Simulation summary

## MgZnSn2As4 in I-4
r2SCANh results
calculated smallest direct gap: 1.030 eV

## BaSrZnAs$_2$ in Cmc2$_1$, No. 36
HSE results
calculated smallest direct gap: 1.117 eV
hole mass (harmonic mean over directions): 0.290 m_e

## ordered Cd$_{0.2}$Zn$_{0.8}$Se in R3m, No. 160
r²SCAN results
calculated smallest direct gap: 1.403 eV
observed: Cd0.2Zn0.8Se (alloy, zincblende, F-43m): band gap 2.37 eV (film, 300 K, spectroscopic ellipsometry)

## KBa$_2$BiO$_5$ in Immm, No. 71
revPBE0 results
calculated smallest direct gap: 3.735 eV

## MgZnPbSnS$_4$ in P2/m, No. 10, uniaxial strain ∥ [010]: -1.2%
HSE results
calculated smallest direct gap: 0.847 eV

## W$_3$S$_5$Se in P3m1, No. 156
r2SCAN+D3(BJ)-ATM results
calculated smallest direct gap: 1.391 eV

## KGaPo$_2$ in I4/mcm, No. 140
HSE results
calculated smallest direct gap: 1.228 eV

## Ga$_2$AlTe$_3$ in C2/m, No. 12
HSE06+D3(BJ) results
calculated smallest direct gap: 1.958 eV

## Cs$_2$LiAlCl$_6$ in Fm$\bar{3}$m, No. 225
r²SCAN results
calculated smallest direct gap: 4.687 eV

## CsK3H4 in I4/mmm, +1.6% biaxial strain in the (001) plane
HSE results
calculated smallest direct gap: 3.602 eV

## SrSeO$_4$ in I4$_1$/a, No. 88, -2.25% isotropic strain within the (001) plane
HSE results
calculated smallest direct gap: 6.033 eV

## LiScC in F$\bar{4}$3m, No. 216, uniaxial strain ∥ [111]: -2%
HSE results
calculated smallest direct gap: 1.673 eV

## CdZn$_2$S$_3$ in Cc, No. 9
HSE results
calculated smallest direct gap: 2.775 eV

## MgZn$_2$In$_2$Se$_6$ in P1, No. 1, -2% isotropic strain within the (100) plane
HSE results
calculated smallest direct gap: 1.909 eV
energy relative to the unstrained cell: 4.618 meV/atom
mean in-plane stress, positive in tension: -1.406 GPa

## KAuI$_2$ in C2/m, No. 12, lattice fixed to that of TlAuI$_2$
WC results
calculated smallest direct gap: 2.802 eV

## ordered Ge$_{0.4}$Si$_{0.6}$ in Imma, No. 74
GGA-PBEsol results
calculated smallest direct gap: 0.283 eV

## MgAl2S4 in R-3m
DD-RSH-CAM results
calculated smallest direct gap: 3.817 eV
observed: MgAl2S4 (Pnma): optical gap 4.33 eV (at 13 K, by optical absorption, on a single crystal)

## Sr$_2$GaNbO$_6$ in I4/m, No. 87
HSE results
calculated smallest direct gap: 5.053 eV
observed: band gap 3.8 eV (powder, diffuse reflectance)

## CdTiSeO$_6$ in P312, No. 149
r²SCAN results
calculated smallest direct gap: 2.411 eV

## SiSSe in C2/m, No. 12, pressure: 3 GPa
RS-DDH results
calculated smallest direct gap: 3.895 eV

## Lu$_2$Y$_2$GaN$_5$ in R$\bar{3}$m, No. 166, lattice fixed to that of Lu$_2$In$_2$GaN$_5$
optB88-vdW results
calculated smallest direct gap: 1.106 eV

## corundum-type In$_2$O$_3$, -1.5% isotropic strain within the (11$\bar{2}$0) plane
DD-RSH-CAM+SOC results
calculated smallest direct gap: 3.880 eV
observed: unstrained In2O3 (cubic, Ia-3): band gap 2.8 eV (direct)

## CsRbGeBr4 in I4mm, +1% biaxial strain in the (110) plane
HSEsol results
calculated smallest direct gap: 1.680 eV

## MgScNS in P4/mmm, No. 123
HSE results
calculated smallest direct gap: 1.825 eV

## Sc$_2$O$_2$S in P$\bar{3}$m1, No. 164
N12 results
calculated smallest direct gap: 2.835 eV

## Al$_2$BP$_3$ in P3m1, No. 156, +3% [0001] uniaxial strain, lateral dimensions fixed
LDA results
calculated smallest direct gap: 1.314 eV

## HfAuAl in F-43m
HSE results
calculated smallest direct gap: 1.171 eV

## tetragonal HfO$_2$, applied [001]–[110] shear of +1.8%
HSE results
calculated smallest direct gap: 6.422 eV
energy relative to the unstrained cell: 0.253 meV/atom
shear stress: 0.406 GPa
observed: unstrained HfO2 (monoclinic, P21/c): smallest direct gap 5.61 eV (powder, 300 K, diffuse reflectance)

## GaS in R-3m, -1.5% uniaxial strain along [0001]
TPSSh results
calculated smallest direct gap: 2.328 eV
observed: GaS (3-layer polytype, R-3m): band gap 2.55 eV (film, room-temperature photoluminescence)

## ZnSe, uniaxial strain ∥ [110]: +1.5%
TASK results
calculated smallest direct gap: 2.788 eV
observed: ZnSe (F-43m): band gap 2.7 eV (p-type)

## NiAs-type BaO in P6$_3$/mmc, No. 194, -3% isotropic strain within the (11$\bar{2}$0) plane
HSE results
calculated smallest direct gap: 3.769 eV
energy relative to the unstrained cell: 15.61 meV/atom
mean in-plane stress, positive in tension: -4.068 GPa
observed: unstrained BaO (NaCl type, Fm-3m): smallest direct gap 3.98 eV (single crystal, 2 K, direct gap at X point)

## ZnAlBO4 in I-4, +1.6% biaxial strain in the (001) plane, other dimensions held
DD-r2SCANH results
calculated smallest direct gap: 8.049 eV